Computed values

According to r²SCAN+rVV10, Pb6Te5(111) (C2/m) has a surface energy of 0.3 J/m2.

According to r²SCAN+rVV10, 1T-PtSe2 has a formation energy of -0.4 eV/atom.

At the r²SCAN+rVV10 level, Mg3SbN(210) (Pm-3m) shows a surface energy of 1.3 J/m2.

According to DFT (r2SCAN), Ni5GaS (P4/mmm) has a phonon-limited resistivity at 300 K along the best direction in r2SCAN of 31.89 μΩ cm.

According to DFT (r2SCAN), Tl2GeS3 (P-1) (temperature: 600, carriers: holes, doping: 19) has a polar phonon's effective energy of 16 meV and a longitudinal modulus, as AMSET was given it of 26 GPa.

At the r²SCAN+rVV10 level, PrSbTe (P4/nmm) shows a density of 7.15 g/cm³, an energy above competing phases of -109 meV/atom and a states at Fermi level of 0.18 per eV per atom.

According to DFT (r2SCAN), ScZrN2 (R-3m) has a formation energy of -2.1 eV/atom.

According to DFT (r2SCAN), ZrCuSn (Pnma) has a root-mean-square Fermi velocity of 4.33 10⁵ m/s.

At the Boltzmann equation in PET-OMat, on a structure that the potential relaxed and DFT didn't level, Ba5Pa3O12 (P-62m) (temperature: 300, grain: 20) shows a mean width of the phonons, as a share of their frequency, at 300 K by the Boltzmann equation in a learned potential of 3.37 %, a share of the lattice thermal conductivity that is tunnelling between modes at 300 K by the Boltzmann equation in a learned potential of 11.64 %, a share of the heat-carrying phonons' scattering that is by four-phonon collisions at 300 K by the Boltzmann equation in a learned potential of 4.7 % and a free path beyond which half of the heat is carried at 300 K by the Boltzmann equation in a learned potential of 13.4 nm.

According to DFT (r2SCAN), BaCuBi (P63/mmc) has a width of the hyperbolic range of photon energy of 0.00 eV, a chroma C* of 15, a lightness L* of 75.3, a redness a* of -1, a yellowness b* of 15 and a share of sunlight that a flat surface absorbs of 57 %.

According to DFT (r2SCAN), SrAl4O7 (C2/c) has a volume of 13 Å³/atom. As measured, it has a volume of 13.03 Å³/atom (diffraction).

According to DFT (r2SCAN), NdFe6Ga6 (Immm) has a formation energy of -0.2 eV/atom.